DFT results

cubic spinel CdIn$_2$O$_4$, uniaxial strain ε = -1% along [001]
functional: r²SCAN
volume: 13.9 Å³ per atom
measured: unstrained CdIn2O4 (Fd-3m): volume = 13.75 Å³/atom (diffraction)

orthorhombic LaTaN$_2$O (space group Fmm2)
functional: LDA
volume: 12.7 Å³ per atom

monoclinic CsLiHfBr$_4$Cl$_2$ (space group C2)
functional: rev-vdW-DF2
volume: 35.1 Å³ per atom

NiPdAgIn (space group Pmmm)
functional: HSE06
volume: 15.6 Å³ per atom

scheelite ZrGeO$_4$, biaxial ε$_∥$ = +0.75%, (001) plane
functional: PET-MAD-S 1.6 (machine-learned potential)
volume: 10.6 Å³ per atom
measured: unstrained ZrGeO4 (I41/a): volume = 10.41 Å³/atom (diffraction)

trigonal Ge$_3$Si (space group P$\bar{3}$m1)
functional: r²SCAN
volume: 22.0 Å³ per atom

TaAu5 (space group P-62m)
functional: r²SCAN
volume: 17.3 Å³ per atom

Na3ClF2 (space group P-3m1)
functional: PBEsol
volume: 15.3 Å³ per atom

rhombohedral In$_6$NP$_4$As (space group R3), biaxial ε$_∥$ = +1%, (0001) plane
functional: r2SCAN+rVV10
volume: 24.1 Å³ per atom

cubic Ni$_2$Au (space group Fd$\bar{3}$m)
functional: PBEsol
volume: 12.4 Å³ per atom

rhombohedral InGaS$_2$ (space group R3m), uniaxial strain ε = +1% along [0001]
functional: PET-OMat-S+D3(BJ) (machine-learned potential)
volume: 23.9 Å³ per atom

SnSi3 (space group Pmmn)
functional: r²SCAN
volume: 23.4 Å³ per atom